PET-OMat-S (machine-learned potential) predicts that MgZn5SeTe5 (P3m1) has a formation enthalpy of -0.6 eV per atom.

DFT (LDA) predicts that ZrHfSi2C4 (P3m1, no. 156) (remark: doubtful: it includes the strain energy of another functional's geometry) has a formation enthalpy of -0.1 eV per atom.

DFT-r2SCAN predicts that ZnGeO3 (R-3, no. 148) has a formation enthalpy of -1.7 eV per atom.

rVV10 predicts that C4H6N4O3S2 (P-1, no. 2) has a formation enthalpy of -0.3 eV per atom.

HSE06+D3(BJ) predicts that intermetallic La4PdCuZn2 (P-6m2, no. 187) (remark: doubtful: it relaxed to a cell whose proportions differ from the given one's by over 8%) has a formation enthalpy of -0.3 eV per atom.

DFT-HSE06 gives Co2TiSi2 (cobalt titanium silicide) (I4/mmm, no. 139) (remark: doubtful: it includes the strain energy of another functional's geometry) a formation enthalpy of -0.5 eV per atom.

PET-OMat-S (machine-learned potential) gives Ti4CoNi3 (P-1) (P-1 order with 38% unlike pairs) a formation enthalpy of -0.4 eV per atom.

MACE-MPA-0 (machine-learned potential) predicts that Ca2Ru3O8 (calcium ruthenium oxide) (C2/m, no. 12) has a formation enthalpy of -1.8 eV per atom.

MACE-MPA-0 (machine-learned potential) gives Hg3Zn2S5 (I-4m2) a formation enthalpy of -0.4 eV per atom.

DFT-HSE06 predicts that intermetallic CoNiPd2 (P-6m2, no. 187) has a formation enthalpy of -0.2 eV per atom.

DFT-r2SCAN gives WP2 (tungsten phosphide) (I4/mcm, no. 140) a formation enthalpy of -0.1 eV per atom.

DFT (LDA) gives intermetallic PdSn4 (Ccce, no. 68) (remark: doubtful: it includes the strain energy of another functional's geometry) a formation enthalpy of -0.3 eV per atom. In the lab, it shows a formation enthalpy of -135 kJ/mol, or -0.2798 eV/atom.

SCAN gives WAs2 (I4/mcm) a formation enthalpy of 0.2 eV per atom.

DFT-PBEsol predicts that intermetallic Hf8Ru3Au (P4/mmm, no. 123) has a formation enthalpy of -0.5 eV per atom.

TM gives InGa6Sb7 (indium gallium antimonide) (R3, no. 146) (remark: doubtful: it includes the strain energy of another functional's geometry) a formation enthalpy of -0.1 eV per atom.

DFT-r2SCAN gives intermetallic BaZnIn (P63/mmc, no. 194) a formation enthalpy of -0.4 eV per atom.

DFT-r2SCAN gives intermetallic Pd2NiSn (P4/nmm, no. 129) a formation enthalpy of -0.3 eV per atom.

DFT-HSE06 gives TiNb5B3 (titanium niobium boride) (R3, no. 146) (remark: doubtful: it includes the strain energy of another functional's geometry) a formation enthalpy of -0.4 eV per atom.

revTPSS predicts that SeOF2 (Pca21, no. 29) (remark: doubtful: it includes the strain energy of another functional's geometry) has a formation enthalpy of -1.3 eV per atom.

PET-OMat-S (machine-learned potential) predicts that intermetallic Ba5Sr3Ca2Zn2 (I4mm, no. 107) (I4mm order with 53% unlike pairs) has a formation enthalpy of 0.0 eV per atom.

DFT-r2SCAN predicts that intermetallic Fe3Pt5CoNi (Pm, no. 6) (remark: doubtful: it includes the strain energy of another functional's geometry) has a formation enthalpy of -0.3 eV per atom.

PET-OMat-S (machine-learned potential) predicts that Y2Pt2In (Immm) has a formation enthalpy of -1.0 eV per atom.

SevenNet-l3i5 (machine-learned potential) gives VNb3C2N2 (P3m1) a formation enthalpy of -0.5 eV per atom.

WC predicts that Au2HgSiSe4 (Pmn21) (remark: doubtful: it includes the strain energy of another functional's geometry) has a formation enthalpy of -0.1 eV per atom.

DFT (LDA) gives intermetallic Nb3Au2 (I4/mmm, no. 139) (remark: doubtful: it includes the strain energy of another functional's geometry) a formation enthalpy of -0.2 eV per atom.

MACE-MPA-0+D3(BJ) (machine-learned potential) gives SeO2 (P1, no. 1) a formation enthalpy of -0.9 eV per atom. Experimentally, SeO2 (P42/mbc) has a formation enthalpy of -225 kJ/mol (298 K, Kubaschewski thermochemical tables).

DFT-r2SCAN predicts that H4PbNCl3 (R3, no. 146) (remark: doubtful: it includes the strain energy of another functional's geometry) has a formation enthalpy of -0.9 eV per atom.

DFT-HSE06 predicts that BaLa5O8 (barium lanthanum oxide) (I-4, no. 82) has a formation enthalpy of -3.1 eV per atom.

DFT-HSE06 predicts that ZrCu4Cd (F-43m) has a formation enthalpy of -0.1 eV per atom.

DFT (LDA) gives Hf6CO2 (P-31m, no. 162) a formation enthalpy of -1.6 eV per atom.

PET-MAD-S 1.6 (machine-learned potential) gives TiW4 (I4/m) a formation enthalpy of -0.1 eV per atom.

PET-OMat-S (machine-learned potential) gives a two-dimensional (2D) nanosheet of Sn2SSe a formation enthalpy of -0.4 eV per atom.